First-principles data

Calculations on MnO (manganous oxide) [Cm] (at 4 GPa) with N12 yield a total magnetic moment per atom of 0.00 Bohr magnetons per atom.

Calculations on Sc₂NiVO₆ [R3] with vdW-DF-cx+U yield a total magnetic moment per atom of 0.30 Bohr magnetons per atom.

Calculations on MnFe₃Pd₃Ni [Pmm2] (at 2 GPa) with PBEsol yield a total magnetic moment per atom of 1.71 Bohr magnetons per atom.

Calculations on Nb3NiO8 [Cm] with r2SCAN+rVV10 yield a total magnetic moment per atom of 0.17 Bohr magnetons per atom.

With PBEsol, we obtain for Ag₅CoAl₄ [P4/mmm] (on the lattice of Ir5CoAl4) a total magnetic moment per atom of 0.12 Bohr magnetons per atom.

Calculations on monoclinic sodium nickel dioxide (+0.75% biaxial strain in the (001) plane) with PBEsol yield a total magnetic moment per atom of 0.25 Bohr magnetons per atom.

Calculations on MoAu₅ [P6̄2m] with PBEsol+SOC yield a total magnetic moment per atom of 0.14 Bohr magnetons per atom.

Calculations on MgV₃N [Pm3̄m] (on the lattice of MgTi3N) with HSE06 yield a total magnetic moment per atom of 1.09 Bohr magnetons per atom.

Calculations on 1T-vanadium(IV) telluride [P3̄m1] (spins alternating (0001) planes) with MS-PBEl yield a total magnetic moment per atom of 0.00 Bohr magnetons per atom.

Calculations on CsVCl₃ (cesium trichlorovanadate(II)) [P6₃/mmc] with N12 (remark: doubtful: the run may have ended in a false, metastable or unconverged electronic or spin state) yield a total magnetic moment per atom of 0.45 Bohr magnetons per atom.

Experiment gives Fe3Pt (Cu3Au type, Pm-3m) a saturation moment per atom of 2.24 μB (0 K, ordered state). With LDA, we obtain for Fe₃Pt [P2/m] a total magnetic moment per atom of 2.05 Bohr magnetons per atom.

Calculations on ordered MnP₀.₂₅As₀.₇₅ [Pm] (+2.4% uniaxial strain along [001]) with HSE06 yield a total magnetic moment per atom of 1.45 Bohr magnetons per atom.

With HSE12, we obtain for VSnPtSe₆ [Cm] (spins alternating (110) planes) a total magnetic moment per atom of 0.00 Bohr magnetons per atom.

When unstrained UIr (P21/c) is measured, the saturation moment per atom is 0.25 μB (2 K, magnetisation along the easy axis). Calculations on UIr [P2₁/c] (+3% uniaxial strain along [010]) with HSE06 yield a total magnetic moment per atom of 1.02 Bohr magnetons per atom.

Calculations on V₃Te₄Se₂ [P3m1] with optB86b-vdW yield a total magnetic moment per atom of 0.32 Bohr magnetons per atom.

Experiment gives FePd (alloy, Fm-3m) a saturation moment per atom of 1.685 μB (magnetic induction). With LDA (VWN), we obtain for L10 iron palladium (spins up-up-down) a total magnetic moment per atom of 0.52 Bohr magnetons per atom.